First-principles data

MgAl2Se2S2 [C2]; LDA; volume per atom 22.4 Å³ per atom
ZnIrBr6 [R-3]; GGA-PBEsol; volume per atom 24.2 Å³ per atom
LiSc2BiO6 [R3], R3 order with 12% unlike pairs; GGA-PBEsol; volume per atom 12.2 Å³ per atom
TiNi7 [P-6m2]; HSE (remark: doubtful); volume per atom 11.4 Å³ per atom
Mg2Zn3Te2O3 [P1]; GGA-PBEsol; volume per atom 17.1 Å³ per atom
C6H12N2PdS4 [P-1], under biaxial strain of -3% in the (100) plane; r2SCAN+rVV10; volume per atom 10.8 Å³ per atom
SiTe2 [P63/mmc]; LDA+SOC; volume per atom 25.2 Å³ per atom
PtHfMoS6 [P3m1]; r2SCAN+rVV10; volume per atom 19.7 Å³ per atom
CeRu2As2 [I4/mmm], under biaxial strain of +2% in the (001) plane; PET-OMat-S (machine-learned potential); volume per atom 18.7 Å³ per atom
cubic inverse perovskite Ca3GeO; MACE-MPA-0 (machine-learned potential); volume per atom 21.9 Å³ per atom; vs observed: volume 21.14 Å³/atom (diffraction)
Cd2Hg2ZnSe5 [I-4m2]; HSE; volume per atom 28.0 Å³ per atom
Hg3CdS4 [P-43m]; GGA-PBEsol; volume per atom 25.4 Å³ per atom
Be2PN3 [Cmc21]; HSE; volume per atom 7.7 Å³ per atom
Sr4Ga3Si [Pmm2]; optPBE-vdW; volume per atom 30.6 Å³ per atom
Au2In3Sb2 [Fmm2], at 6 GPa; GGA-PBEsol; volume per atom 21.1 Å³ per atom
Nb2Ni5Pd5 [Pmmm]; r²SCAN; volume per atom 13.5 Å³ per atom
W2MoSe6 [P-6m2]; HSE06+D3; volume per atom 20.8 Å³ per atom
Sc2Re2BC2 [P1]; r²SCAN; volume per atom 13.1 Å³ per atom
Cu8Ga [I4/mmm]; GFN1-xTB (tight binding); volume per atom 14.5 Å³ per atom
RuCo8 [I4/mmm]; r²SCAN; volume per atom 11.3 Å³ per atom
V5Ru3 [P4/mmm], under biaxial strain of +2.25% in the (001) plane; r2SCAN+SOC; volume per atom 13.6 Å³ per atom
RaO [F-43m]; GAM; volume per atom 29.9 Å³ per atom
RhSn4 [P3121], at 0.5 GPa; r²SCAN; volume per atom 23.2 Å³ per atom
Nb4Co4SiGe3 [P-43m]; PET-OMat-S (machine-learned potential); volume per atom 15.4 Å³ per atom